Computed values

When Na3Sb (P63/mmc) is measured, the volume is 29.48 Å³/atom (diffraction).
Task: estimate the SCAN result for hexagonal Na3Sb (P63/mmc).
Answer: volume 29 Å³ per atom

In experiments on NiO (Fm-3m), the ordered moment is 2.2 μB (for Ni, 300 K, magnetic X-ray scattering).
Task: estimate the r2SCAN0 result for NiO (Fm-3m, cubic).
Answer: Ni spin magnetic moment ms 1.72 μ_B